- B2Hf2O7 (P4_12_12, No. 92): r2SCAN volume 9.4 Å³/atom
- Bi15Te22 (Cm, No. 8): r2SCAN+rVV10 volume 37.1 Å³/atom
- MnO4Ti2 (Pnnm, No. 58): r2SCAN volume 11.2 Å³/atom
- InSe (P3m1, No. 156): r2SCAN+rVV10 volume 30.6 Å³/atom
- KLa2AlSe5 (I4/mcm): r2SCAN volume 27.6 Å³/atom
- α-quartz BeF2 (P3121): r2SCAN+rVV10 volume 10.4 Å³/atom; vs experimental value: volume = 11.21 Å³/atom (100 K, diffraction)
- Ba2Ni7S2Sb8Sc8 (P-4m2, No. 115): r2SCAN volume 21.2 Å³/atom
- B2O4Sr (Pbcn, No. 60): r2SCAN volume 12.3 Å³/atom; vs experimental value: volume = 12.26 Å³/atom (293 K, diffraction)
- AsB3P2 (Cmc2_1, No. 36): r2SCAN volume 12.3 Å³/atom
- Cd2BeO3 (Cmcm): r2SCAN volume 12.5 Å³/atom
- La7O24Rb24Re (Pm, No. 6): r2SCANh volume 24.9 Å³/atom
- B8Br2IIr6Pt2 (P-1, No. 2): r2SCAN volume 19.4 Å³/atom
- Fr2Pd3Se4 (Fmmm, No. 69): r2SCAN volume 30.6 Å³/atom
- Al3FeSb4 (P-4m2, No. 115): r2SCAN volume 28.9 Å³/atom
- NaBiTeS (P4/nmm): r2SCAN+rVV10 volume 29.0 Å³/atom
- Ca4Ge2S3 (R-3m, No. 166): r2SCAN+rVV10 volume 23.1 Å³/atom
- Au2Cd4Hg2Pd3 (Cmmm, No. 65): r2SCAN volume 18.5 Å³/atom
- N5PSnZn3 (P2_1, No. 4): r2SCAN+rVV10 volume 11.5 Å³/atom
- HfGeTe (P4/nmm): r2SCAN volume 23.7 Å³/atom; vs experimental value: volume = 21.22 Å³/atom (diffraction)
- ClO3SbZn (R-3, No. 148): r2SCAN+rVV10 volume 20.5 Å³/atom
- Nb2Si (Fddd, No. 70): r2SCAN volume 16.3 Å³/atom
- CoMoTc2Ti2 (P-3m1, No. 164): r2SCAN volume 14.4 Å³/atom
- Br3Sb (R-3, No. 148): r2SCAN+rVV10 volume 35.2 Å³/atom; vs experimental value: Br3Sb (P212121): volume = 34.39 Å³/atom (diffraction)
- Mg3O14Zn11 (P3, No. 143): r2SCAN+rVV10 volume 11.7 Å³/atom
- Cu2KScSr2Zn2 (P-6m2, No. 187): r2SCAN+rVV10 volume 30.5 Å³/atom
- GeMg3Nd6Se14 (P3, No. 143): r2SCAN volume 25.6 Å³/atom
- Al7Cr7HfO48Sb8Tl (C2, No. 5): r2SCAN+U volume 10.3 Å³/atom
- KLaO5Te (Pnma, No. 62): r2SCAN volume 17.5 Å³/atom
- P32PtSi8Sn8Zn15 (P-4, No. 81): r2SCAN volume 20.7 Å³/atom
- Ga2N4SrZn2 (P4/m, No. 83): r2SCAN volume 12.5 Å³/atom
- Sc3CSe2 (P-3m1): r2SCAN volume 17.6 Å³/atom
- NbO4Ta (C2/m, No. 12): r2SCAN volume 13.6 Å³/atom